Simulation summary

Task: estimate the r²SCAN+D4 result for calcite calcium carbonate (+1.6% (0001) biaxial strain).
Answer: mean atomic volume 12.4 A^3/atom
In experiments on unstrained CaCO3 (R-3c), the volume is 12.27 Å³/atom (diffraction).

Q: What does PBE+U give for Ba2EuGa2Al3 (P6_3/mmc)?
A: The net spin moment is 0.00 μB/atom.

Q: What does SCAN give for SbAlPAs (P3m1)?
A: The calculated energy gap is 0.00 eV.

Task: estimate the rev-vdW-DF2 result for TaSiC2 (Pm) (-1.5% uniaxial deformation along [001]).
Answer: calculated energy gap 0.00 eV

Task: estimate the PBEsol result for LiScZn4Ge4 (P4mm).
Answer: average DOS within approximately ±0.2 eV of the Fermi level 0.329 states/eV per atom

Task: estimate the MACE-MPA-0+D3(BJ) (machine-learned potential) result for Sr2ZrSnO6 (Fm-3m).
Answer: ΔEf -2.98 eV atom⁻¹

Task: estimate the PBEsol result for Zr2Ta3 (R-3m).
Answer: ΔEf 0.12 eV atom⁻¹

Task: estimate the RPBE result for an isolated sheet of PbSnS2 (under an in-plane biaxial strain of -0.75%) (remark: doubtful).
Answer: E_vac − E_CBM 3.29 eV